DFT results

In3Ga2P3As2 (Imm2), +0.75% biaxial strain in the (010) plane by LDA → longest distance from As to its first shell of neighbours 2.589 Å, strain normal to the (010) plane -0.484 %
V (Im-3m) by GGA-PBEsol → volume 13 Å³/atom; vs experimental value: volume 13.78 Å³/atom (diffraction)
BaSrPb₂O₆ (#123) by SCAN (remark: doubtful) → density of states within about 0.2 eV of the Fermi level 0.086 states/eV per atom
YCl (R-3m) by r²SCAN+D3(BJ) → mean Fermi velocity 0.958 10⁵ m/s
Li₂Au₃Cl₆ (#12) by optB88-vdW (remark: doubtful: the average over energy may be far from the value at the Fermi level itself, and can even change the other way) → density of states within about 0.4 eV of the Fermi level 0.386 states/eV per atom
ordered WGe₀.₂Si₁.₈ (#42), (001) plane strained biaxially by -2% by GGA-PBE → volume 13 Å³/atom
Mg2SnSiAs4 (C2) by MACE-MPA-0 (machine-learned potential) → volume 26 Å³/atom
Cs₂SnBrI₅ (#107) by GGA-PBEsol → energy of formation -1.2 eV/atom
ordered Sn₀.₁₂₅Si₀.₈₇₅C (#156) by SevenNet-0 (machine-learned potential) → shear modulus (Hill average) 109.3 GPa, Young's modulus (Hill average) 275.6 GPa, elastic constant C11 334.6 GPa, elastic constant C12 121.2 GPa, elastic constant C13 105.8 GPa, elastic constant C33 400.0 GPa
tetragonal Ba₂CoSi₂O₇ by PET-OMat-S (machine-learned potential) → volume 16 Å³/atom; vs experimental value: volume 14.85 Å³/atom (293 K, diffraction)
cubic SrTiO₃ (#221), (001) plane strained biaxially by +0.75% by AM05 → calculated band gap 1.8 eV; vs experimental value: unstrained SrTiO3 (Pm-3m): band gap 3.2 eV (298 K)
A15 Nb₃Al (#223) by GGA-PBE → density of states within about 0.2 eV of the Fermi level 1.455 states/eV per atom
ordered Si₀.₁₂₅Ge₀.₈₇₅ (#215) by r²SCAN (remark: without LO-TO splitting) → top optical phonon 388 cm-1
EuPb3 (Pm-3m) by SevenNet-0 (machine-learned potential) (remark: not the ground state) → volume 31 Å³/atom; vs experimental value: volume 29.74 Å³/atom (diffraction)
Pb₂SnHf₃O₉ (#164) by GGA-PBEsol → volume 14 Å³/atom
HfC (P63/mmc) by GGA-PBE → energy of formation -0.7 eV/atom; vs experimental value: HfC (Fm-3m): formation enthalpy -227 kJ/mol (298 K, combustion calorimetry)